DFT results

Sc₆O (space group #162) by r2SCAN → atomic volume 21 Å^3/atom
Pb5Hf3Ti2O15 (space group R3m), at 10 GPa by HSE06 → atomic volume 13 Å^3/atom
GeSi5 (space group P3m1), +1.2% uniaxial strain along [11-20] by PET-MAD-S 1.6 (machine-learned potential) → atomic volume 21 Å^3/atom
ZnOsPd6 (space group P4/mmm) by r2SCAN → atomic volume 15 Å^3/atom
CoCeGeH (space group #129) by r2SCAN → atomic volume 15 Å^3/atom [measured: volume = 15.78 Å³/atom (diffraction)]
Re₈V (space group #139) by PET-OMat-S (machine-learned potential) → atomic volume 15 Å^3/atom
AlInO₃ (space group #161), -1% biaxial strain in the (10-10) plane by PBEsol → atomic volume 10 Å^3/atom
MgBaTe₂ (space group #123) by PET-OMAD-S (machine-learned potential) → atomic volume 35 Å^3/atom
PtRh₆ (space group #12) by MS1 → atomic volume 14 Å^3/atom
TaGe (space group #65) by PBEsol → atomic volume 19 Å^3/atom
Nb₃Si₂ (space group #127), -1% biaxial strain in the (110) plane by PBEsol → atomic volume 15 Å^3/atom
CrV₄CN₄ (space group #107) by SevenNet-l3i5 (machine-learned potential) → atomic volume 9 Å^3/atom
octafluoronaphthalene (C₁₀F₈) by rVV10 → atomic volume 12 Å^3/atom [measured: volume = 11.76 Å³/atom (100 K, diffraction)]
Ag3CuSe2 (space group R32) by BEEF-vdW → atomic volume 23 Å^3/atom
Mg₃AuCa (space group #107) by PBEsol → atomic volume 24 Å^3/atom
ScAuIn (space group P-62m) by HSE06 → atomic volume 20 Å^3/atom
Zn₃Be₃S₄Te₂ (space group #156), +0.75% biaxial strain in the (0001) plane by r2SCAN → atomic volume 20 Å^3/atom
ZnCd₄Se₃STe (space group #5), C2 order with 50% unlike pairs by HSE06 → atomic volume 28 Å^3/atom
Ga₅Pd₄Co (space group #123) by PBEsol → atomic volume 14 Å^3/atom
IrRu₃Zr₂Si₂Ge (space group #38) by HSEsol → atomic volume 15 Å^3/atom
Au4Ag2Sn3 (space group C2/m) by vdW-DF-cx (remark: doubtful: it relaxed to a cell whose proportions differ from the given one's by over 8%) → atomic volume 20 Å^3/atom
Cu3Sn2Sb (space group P4/mmm) by r2SCAN → atomic volume 19 Å^3/atom
Ga₃Ag₄InSr₂ (space group #115) by PET-OMAD-S (machine-learned potential) → atomic volume 22 Å^3/atom
AlPt₂ (space group #62), -1.2% biaxial strain in the (010) plane by r2SCAN → atomic volume 14 Å^3/atom
CdNi₂Sc₃ (space group #123) by PBEsol → atomic volume 17 Å^3/atom
WNbSe₄ (space group #6) by GFN1-xTB (tight binding) → atomic volume 18 Å^3/atom
RhPt₃Nb₄ (space group #47) by PET-OMat-S (machine-learned potential) → atomic volume 16 Å^3/atom
SnInCa (space group #194), at 2 GPa by PBEsol → atomic volume 25 Å^3/atom
HfS₃ (space group #11), +1.5% uniaxial strain along [100] by rev-vdW-DF2 → atomic volume 20 Å^3/atom
β-HgS (space group #216), -3.6% uniaxial strain along [111] by PET-OMat-S+D3(BJ) (machine-learned potential) → atomic volume 26 Å^3/atom [measured: unstrained HgS (F-43m): volume = 25.05 Å³/atom (diffraction)]
CaLa₂BaS₅ (space group #140) by PET-OMat-S (machine-learned potential) → atomic volume 27 Å^3/atom
Cr7Ga (space group I4/mmm) by r2SCAN (remark: doubtful) → atomic volume 13 Å^3/atom